chalcopyrite CuTlSe2, +1.5% biaxial strain in the (001) plane
functional: MACE-MPA-0 (machine-learned potential)
cell volume per atom: 27 A^3/atom
experiment: unstrained CuTlSe2 (I-42d): volume = 24.81 Å³/atom (diffraction)